Simulation summary

1. CsPaSb2 (R-3m, #166): r²SCAN+rVV10 energy of formation -0.6 eV/atom
2. C4H3BrN2 (P21/c, #14): r²SCAN+rVV10 energy of formation 0.1 eV/atom
3. Cs2RbBi2Cl9 (P321, #150): r²SCAN+rVV10 energy of formation -1.8 eV/atom
4. SrIn2I8 (C2/m, #12): r²SCAN+rVV10 energy of formation -0.9 eV/atom
5. Am3TaO6Cl3 (P63/m, #176): r²SCAN energy of formation -3.0 eV/atom
6. ScS (P63/mmc, #194): r²SCAN energy of formation -2.1 eV/atom; vs observed: ScS (Fm-3m): formation enthalpy = -413 kJ/mol (powder, 298 K, mass-loss Knudsen effusion)
7. Th2RuPt3Si4 (P-4m2, #115): r²SCAN energy of formation -1.2 eV/atom
8. BaAlOsO6 (P312): r²SCAN energy of formation -2.2 eV/atom
9. Tl2FeBr2F2 (C2/m, #12): r²SCAN+U+rVV10 energy of formation -1.6 eV/atom
10. YFeCo3B (P6/mmm): r²SCAN energy of formation -0.3 eV/atom
11. KCu4Se3 (P4/mmm, #123): r²SCAN energy of formation -0.5 eV/atom
12. Ca12Cu6Al (Im-3, #204): r²SCAN energy of formation -0.1 eV/atom
13. AgMnCl5 (Cc, #9): r²SCAN+U+rVV10 energy of formation -0.9 eV/atom
14. Sc2SnTe (I41/amd): r²SCAN+rVV10 energy of formation -1.0 eV/atom
15. Pt2MnSi (Cmcm, #63): r²SCAN energy of formation -0.7 eV/atom
16. LiAgPuO4 (Imma): r²SCAN energy of formation -2.1 eV/atom
17. PdSe2 (R-3m, #166): r²SCAN+rVV10 energy of formation -0.3 eV/atom
18. K2SbBr5 (C2, #5): r²SCAN+rVV10 energy of formation -1.3 eV/atom
19. Ni6Ge5 (C2/m): r²SCAN energy of formation -0.2 eV/atom
20. AcNiRuO6 (P312, #149): r²SCAN+U energy of formation -1.8 eV/atom
21. SrCmVO4 (Aem2, #39): r²SCAN+U energy of formation -3.1 eV/atom
22. LiBaYS3 (Cmcm, #63): r²SCAN energy of formation -2.3 eV/atom
23. Cs2RuO4 (Pnma, #62): r²SCAN energy of formation -1.5 eV/atom
24. C16H8O9Sn3 (P-1, #2): r²SCAN+rVV10 energy of formation -0.6 eV/atom